DFT results

CaLaNbO6Ti (#9) was studied in r2SCAN, where its formation energy equals -3.3 eV per atom.
Within r2SCAN, C2GeMn4Pr2Si (#38) is found to have a volume of 16 Å³ per atom.
Within r2SCAN, the rhombohedral gallium trifluoride (01-12) surface is found to have a surface energy of 0.8 J/m².
CrCs8FN9O5 (#5) was studied in r2SCAN, where its formation energy equals -1.1 eV per atom.
Within r2SCAN, CuAuCdO (P4/nmm) is found to have a density of 11.57 g/cm³, an energy above competing phases of 38 meV/atom, a cohesive energy of 3.42 eV/atom and a states at Fermi level of 0.15 per eV per atom.
ordered Mg0.5Cd0.5As4 (#2) (start: HSE06) was studied in G₀W₀@HSE06 with spin-orbit coupling, where its margin of the class by G0W0 equals 1.00 eV, its inversion energy by G0W0 (negative if inverted) equals 1.00 eV and its lasting inversion energy by G0W0 equals 1.00 eV.
Within r²SCAN+rVV10, Ba2CaIrO6 (Fm-3m) is found to have a volume of 14 Å³ per atom. Experimentally, it has a volume of 14.63 Å³/atom (298 K, diffraction).
Within r2SCAN, Y2Co12P7 (yttrium cobalt phosphide) (#174) is found to have a volume of 12 Å³ per atom.